trigonal HgB2C8N8 [No. 164], +1.5% equibiaxial strain in (0001); MVS; theoretical minimum direct band gap 5.801 eV
ZnMoO4 [P2/c], +3% uniaxial strain along [001]; DFT-HSE06; theoretical minimum direct band gap 3.720 eV; total energy per atom referenced to zero strain 5.767 meV/atom; uniaxial stress (tension positive) 5.559 GPa [observed: unstrained ZnMoO4 (wolframite, P2/c): band gap = 3.22 eV]
trigonal CdZnO2 [No. 156]; HISS; theoretical minimum direct band gap 1.607 eV
CaSe [R3m]; DFT-HSE06; theoretical minimum direct band gap 3.755 eV [observed: CaSe (NaCl type, Fm-3m): smallest direct gap = 4.9 eV (single crystal, 2 K, direct gap at X point)]
RbLiZrF6 [P312]; SCAN0; theoretical minimum direct band gap 10.66 eV
3R-MoTe2 [R3m], +3% biaxial strain in the (0001) plane; DFT-HSE06; theoretical minimum direct band gap 1.202 eV [observed: unstrained MoTe2 (P63/mmc): smallest direct gap = 1.03 eV (room-temperature photoluminescence)]
tetragonal Ba2ZrSnO6 [No. 123]; DFT-PBEsol; theoretical minimum direct band gap 2.643 eV [observed: BaZr0.5Sn0.5O3 (alloy, Pm-3m): band gap = 4.2 eV (UV-vis diffuse reflectance at room temperature)]
trigonal CdPb2Se3 [No. 164]; HISS+SOC; theoretical minimum direct band gap 0.764 eV; hole eff. mass (directional harmonic avg.) 0.262 mₑ